MoSiC2 [P3m1] / vdW-DF / average vF: 3.539 10⁵ m/s
Ru3Ni [Pmmm], (110) surface, 8.6 Å film / GGA-PBEsol / DOS near EF (about ±0.2 eV): 1.304 states/eV per atom
Sn2HfS4Se2 [P3m1], neutral vacant Se site (next to 3 Sn), relative to the pure elements, supercell of 36 atoms / PBE+D3(BJ) / E_f: 1.4 eV
rutile VO2 [P42/mnm], (001) surface, 7.0 Å film / GGA-PBE (remark: doubtful: it includes the strain energy of another functional's geometry) / surface formation energy: 1.2 J/m2
(110) NaCl-type barium telluride surface, 7.5 Å thick film / PBE+D3 / surface formation energy: 0.7 J/m2
Sb2Se2Te [R-3m], sheet, 2-layer stack / HSEsol / ionization energy: 5.4 eV
Zn3HgS3Se [P3m1], neutral S on the Se site, 32-atom simulation cell / GGA-PBEsol / mean outward NN displacement Δr around the defect: -0.081 Å / largest displacement magnitude among host-lattice atoms: 0.101 Å
Si3C5 [P-43m] / r²SCAN / cell volume per atom: 9 Å^3/atom
ilmenite-type lithium niobate [R-3] / SevenNet-0 (machine-learned potential) / cell volume per atom: 12 Å^3/atom; vs experiment: volume = 11.26 Å³/atom (diffraction)
Al2In2P3As [Cm], neutral vacant In site (site 2 of 2), +0.5% biaxial epitaxial strain on (001) (ordered-phase indexing), 48-atom simulation cell / PBE0 (remark: doubtful: differences from other cells or methods may come from unequal k-meshes, smearings or other settings) / calculated largest spacing between adjacent energy levels near the Fermi level: 1.468 eV / calculated ε(lowest unoccupied) − ε(highest occupied): 1.208 eV / net μ_spin per cell: 3 μ_B / largest on-site spin moment: 0.318 μ_B
AlNaSi2O6 jadeite / GGA-PBE / mean interatomic distance between aluminum and its 6 nearest neighbouring atoms: 1.951 Å
iron arsenic sulfide [P2_1/c] / r²SCAN (remark: doubtful: it includes the strain energy of another functional's geometry) / heat of formation: -0.4 eV atom⁻¹
(001) MnP-type nickel germanide surface, 11.7 Å thick film / GGA-PBEsol (remark: doubtful: it includes the strain energy of another functional's geometry) / surface formation energy: 1.8 J/m2
(11-20) WC-type niobium nitride surface, 8.8 Å thick film / rVV10 / DOS near EF (about ±0.2 eV): 0.553 states/eV per atom
(110) rock-salt magnesium oxide surface, 18.0 Å thick film / LDA / ionization energy: 4.6 eV; vs experiment: MgO (Fm-3m): ionisation energy = 9.1 eV (UPS)
(11-20) AlGaO3 surface [R-3], 9.9 Å thick film / GGA-PBE / electron affinity χ: 4.8 eV
C14 CdCu2 / optB88-vdW / DOS near EF (about ±0.4 eV): 0.338 states/eV per atom
PbSiGeSn [Pmm2] / GGA-PBEsol / mean interatomic distance between lead and its 4 nearest neighbouring atoms: 2.686 Å
TiZrSi4 [F222] / r²SCAN (remark: doubtful: it includes the strain energy of another functional's geometry) / heat of formation: -0.5 eV atom⁻¹
beta-InSe [P63/mmc], sheet, 2 layers / MACE-MPA-0+D3(BJ) (machine-learned potential) / cleavage energy: 0.3 J/m2
MoWTe4 [Pmmn], sheet, 1L / GGA-PBE (remark: doubtful: it includes the strain energy of another functional's geometry) / heat of formation: -0.2 eV atom⁻¹
(110) zinc-blende ZnSe surface, 10.0 Å thick film / GGA-PBE / ionization energy: 5.5 eV; vs experiment: ionisation energy = 6.82 eV ((110) face)
(111) nickel surface [Fm-3m], 4.0 Å thick film / WC / net magnetization: 0.7 μ_B/atom
(001) FeB-type titanium monosilicide surface, 7.4 Å thick film / GGA-PBEsol / DOS near EF (about ±0.2 eV): 1.035 states/eV per atom
Pt2Pd2Se4TeS3, sheet / GGA-PBEsol (remark: doubtful: it includes the strain energy of another functional's geometry) / heat of formation: -0.2 eV atom⁻¹
BiGaSrBa5O2 [Pmm2] / GGA-PBE / heat of formation: -1.3 eV atom⁻¹
Ga4In2Se3Te2S, sheet / GGA-PBEsol (remark: doubtful: the cell and its end members may not have kept one structure) / mixing enthalpy ΔH_mix with respect to In6Se3Te2S and Ga6Se3Te2S in the same 2D structure: 7.094 meV atom⁻¹
cubic strontium fluoride / LAK (remark: doubtful: it includes the strain energy of another functional's geometry) / heat of formation: -4.3 eV atom⁻¹; vs experiment: formation enthalpy = -1215 kJ/mol, or -4.198 eV/atom (298 K)
1T-SnSSe, sheet, 1L / LDA / calculated smallest direct gap: 1.237 eV
Li2NaRbO2 [Pmn2_1] / GGA-PBEsol (remark: doubtful: the cell and its end members may not have kept one structure) / RbLiO–NaLiO mixing energy (Pnma endmembers as reference): 46.73 meV atom⁻¹
MoGeSi [I4mm], neutral Ge on the Mo site, 27-atom simulation cell / GGA-PBE / DOS near EF (about ±0.4 eV): 0.283 states/eV per atom
GeSb2Se4 [R3m] / rev-vdW-DF2 / heat of formation: -0.2 eV atom⁻¹